Calculated properties

formula	symmetry	system	theory	remark	result	lab value
Hf₄WC₅	R3̄m	uniaxial strain ε = +0.8% along [0001]	DFT-PBEsol	-	unit cell dimension a 3.206 Å; c 39.73 Å; crystal density 13.49 g/cm3; average nearest-neighbor distance ⟨dNN⟩ 2.261 Å; minimum distance from C to its nearest neighbors 2.211 Å; first-shell C bond distance (max.) 2.304 Å	-
B₂Te₅	I4/m	-	DFT (LDA)	-	θD from elastic constants 233.5 K	-
BaMnSb₂	I4/mmm	uniaxial strain ε = +0.5% along [110]	DFT-PBEsol	-	mean transverse strain ε_trans -0.140 %	-
In5P4As	Cm	-	HSE06@PBE	-	calculated direct gap Eg,dir 0.996 eV	-
Fe₃NiC	Pm3̄m	-	DFT (LDA)	-	V/N 9.9 Å³ per atom	-
ordered Mg₀.₄Zn₀.₆O	Imm2	-0.75% (001) biaxial strain	r²SCAN+D3(BJ)	-	electron effective mass 0.28 m_0	-
W2Mo3N5	P-6m2	+1.6% uniaxial strain along [0001]	r²SCAN+rVV10	doubtful: it includes the strain energy of another functional's geometry	E_strain 7.652 meV/atom	-
Sr₃Ge₂As₄	P2₁/c	+1% (001) biaxial strain	DFT-PBEsol	-	unit cell dimension a 7.669 Å; b lattice parameter 18.60 Å; c 7.402 Å; crystal density 4.806 g/cm3; average nearest-neighbor distance ⟨dNN⟩ 2.671 Å; minimum distance from Sr to its nearest neighbors 3.096 Å	Sr3Ge2As4 (P21/c): a = 7.625, b = 18.514, c = 7.47 Å (diffraction structure determination, on the paper's own axes)
GaScO₃	R3c	-	MACE-MPA-0+D3(BJ) (machine-learned potential)	-	V/N 10.7 Å³ per atom	-
KInTi2O6	I-42m	at 4 GPa	DFT-PBE	-	V/N 11.4 Å³ per atom	-
8H-zinc sulfide	-	-1.5% (0001) biaxial strain	DFT-PBEsol	-	calculated direct gap Eg,dir 2.122 eV	unstrained ZnS (8H, P63mc): band gap = 3.83 eV
Li₁₂CrMoN₈	P4̄m2	-	PET-OMat-S (machine-learned potential)	-	elastic stiffness constant C44 64.89 GPa; ν_VRH 0.175; vL (polycrystal) 8.051 km/s; polycrystalline shear wave velocity 5.052 km/s; θD from elastic constants 780.1 K	-
TaV₄WC₆	P6̄	+0.8% (0001) biaxial strain	PET-OMat-S (machine-learned potential)	-	V/N 10.0 Å³ per atom	-
Ti₃InN	Pm3̄m	+2.25% strain along the [110] axis, no transverse cell relaxation	vdW-DF-cx	-	E_strain 4.038 meV/atom; longitudinal stress in uniaxial tension (+) or compression (−) 4.080 GPa	-
ordered Sc₀.₅Ga₀.₅N	P3m1	+1% (112̄0) biaxial strain	DFT-PBE	-	unit cell dimension a 3.410 Å; c 5.366 Å; crystal density 4.427 g/cm3; average nearest-neighbor distance ⟨dNN⟩ 2.013 Å; minimum distance from N to its nearest neighbors 1.975 Å; first-shell N bond distance (max.) 2.163 Å	-
Mn3Co6Ga2Sb	P-3m1	-	DFT-PBE	-	mean density of states in a window of roughly ±0.4 eV centred on EF 0.489 states/eV per atom; largest local magnetic moment (spin contribution) 2.962 μB	-
VSnPtSe₆	P3m1	-1% (0001) biaxial strain	rev-vdW-DF2	-	εzz (z normal to the (0001) plane) 1.226 %	-
Ba₂SrTi₃O₉	Amm2	uniaxial strain ε = -1.5% along [100]	DFT-PBE	-	V/N 13.1 Å³ per atom	-
ordered Hf₀.₂₅Ti₀.₇₅Si	Pm	-	vdW-DF-cx	-	ΔEf -0.82 eV per atom	-
Sr2ZrNbO6	P4/mmm	started as P4/mmm	AM05	-	ΔEf -3.22 eV per atom	-
NbTi₃C₄	Pmmm	-2.4% (001) biaxial strain	DFT-PBE	-	calculated Eg 0.00 eV	-
Ba₃P	P6₃/mcm	P = 6 GPa	MACE-MPA-0 (machine-learned potential)	-	lowest optical phonon frequency at Γ (imaginary shown as negative) -49.79 1/cm	-
19H-silicon carbide	-	+0.75% (112̄0) biaxial strain	Tersoff (force field)	-	V/N 9.9 Å³ per atom	unstrained SiC (P3m1): volume = 10.34 Å³/atom (diffraction)
ordered Sn₀.₂₅Si₀.₂₅Ge₀.₅	R3m	-	rSCAN	doubtful: it includes the strain energy of another functional's geometry	ΔEf 0.09 eV per atom	-
PbSrHf2O6	P4mm	-	DFT-PBE	doubtful	hole effective mass (harmonic mean over directions) 1.892 m_0	-
ScZn₄	I4/mmm	-	PW91	doubtful: it includes the strain energy of another functional's geometry	ΔEf -0.19 eV per atom	-
ordered Mg₀.₅Cd₀.₅Se	P3m1	-	MACE-MPA-0+D3(BJ) (machine-learned potential)	-	V/N 27.6 Å³ per atom	-
Cd₂ZnS₃	Imm2	-	Stillinger-Weber (force field)	-	Hill-averaged shear modulus GH 33.94 GPa; modulus of elasticity (Hill average) 86.80 GPa; ν_VRH 0.279; vL (polycrystal) 4.879 km/s; polycrystalline shear wave velocity 2.703 km/s; θD from elastic constants 315.1 K	-
SrSc2TiO6	R32	on the lattice of BaSc2TiO6	hybrid DFT (HSE06)	-	calculated direct gap Eg,dir 3.661 eV	-
ordered AlAs₀.₅Sb₀.₅	R3m	+2.4% (101̄0) biaxial strain	PBE0@PBE	-	calculated direct gap Eg,dir 1.380 eV	-
Zr₃Al	Pm3̄n	cell parameters taken from Nb₃Al	DFT (r2SCAN)	-	vL (polycrystal) 6.426 km/s; polycrystalline shear wave velocity 3.226 km/s; θD from elastic constants 415.5 K	-
LaNi3Pb2	P6/mmm	-	DFT-PBE	-	mean density of states in a window of roughly ±0.2 eV centred on EF 1.132 states/eV per atom	-